tetragonal FeNiGa4 (P4/mmm, tetragonal) was studied in r²SCAN+rVV10, where its largest atom-resolved magnetic moment equals 1.99 μ_B, its saturation magnetic polarisation J_s equals 0.00 T, its magnitude of the spin polarization at the Fermi level equals 0.00 % and its energy change from FM to the most stable non-FM ordering equals -216 meV per magnetic atom. NiAs-type PtSb (P63/mmc) was studied in r²SCAN-L, where its E_form equals -0.36 eV/atom. Measurements on it find a formation enthalpy of -105 kJ/mol (298.15 K, direct synthesis calorimetry). Within DFT-r2SCAN, tetragonal SrPd2As2 (I4/mmm, tetragonal) is found to have a K_0 of 94 GPa. monoclinic Mo2Pt (P2_1/m, monoclinic) was studied in DFT-r2SCAN, where its K_0 equals 283 GPa. Within DFT-r2SCAN, Tl4Sr8Nb11ReO40 (P4) is found to have an E_form of -2.86 eV/atom. Sc12Co2IrSnSi2 (Immm) was studied in DFT-r2SCAN, where its shear modulus equals 60 GPa and its Young's modulus E equals 147 GPa. Within r²SCAN+rVV10, the V_Cd[0] defect in monoclinic Cd2Sb2AsI (C2/c, monoclinic) is found to have a net moment change per monovacancy (ΔM_vac) of 0.58 μ_B. tetragonal KLiAgSbS4 (P-42_1m, tetragonal) was studied in DFT-HSE06, where its calculated minimum direct band gap equals 2.33 eV and its calculated band gap including spin-orbit coupling equals 2.33 eV. tetragonal AgCu2TaSe4 (101) (P-42m, tetragonal) was studied in the study of adsorption in HSE06+D4 (starting from r²SCAN's structures), where its CO adsorption energy (HSE06+D4) equals -1.45 eV. Within DFT-r2SCAN, the (001) surface of RbW5ReAsTe7 (P1) (remark: on the Rb side of (001), C next to Re, H to As and Re) is found to have a r²SCAN co-adsorption energy of adjacent CH4 fragments of 0.54 eV. rhombohedral Hf13Ge2N12 (R-3m, rhombohedral) was studied in DFT-r2SCAN, where its net spin moment equals 0.00 μB/atom. AcNiGe (I41md) was studied in DFT-r2SCAN, where its density equals 8.69 g/cm^3, its energy above the convex hull of competing phases equals -30 meV atom⁻¹, its crystal binding energy relative to isolated atoms equals 4.70 eV/atom and its total DOS at the Fermi energy equals 0.74 per eV per atom.